{"compound": "FrLiHgTeSe", "space_group": "C2221, no. 20", "method": "HLE17", "computed smallest direct gap [eV]": 1.342}
{"compound": "Sn3CdSSe3", "space_group": "R3m, no. 160", "method": "DFT-HSE06", "computed smallest direct gap [eV]": 0.541, "hole effective mass (harmonic mean over directions) [m_e]": 0.373}
{"compound": "LuScB2O6", "space_group": "R-3", "system": "+1% uniaxial strain along [0001]", "method": "DFT-PBEsol", "computed smallest direct gap [eV]": 4.471}
{"compound": "K2SO4", "space_group": "I4/mmm, no. 139", "method": "TM", "remark": "doubtful: the gap is so narrow that the bands may be crossed or inverted", "computed smallest direct gap [eV]": 1.212}
{"compound": "YTaN2O", "space_group": "Ima2, no. 46", "method": "DFT-HSE06", "computed smallest direct gap [eV]": 2.265, "measured": "YTaN2O (alloy, Pnma): band gap 2.1 eV (diffuse reflectance)"}
{"compound": "GeSi2", "space_group": "Imma, no. 74", "system": "(001)-plane biaxial strain: -1%", "method": "HSEsol", "computed smallest direct gap [eV]": 1.485}
{"compound": "LaAlCO", "space_group": "R-3m, no. 166", "method": "WC", "computed smallest direct gap [eV]": 0.302}
{"compound": "Ge2N2O", "space_group": "Cmc21", "method": "DFT-HSE06", "computed smallest direct gap [eV]": 4.603}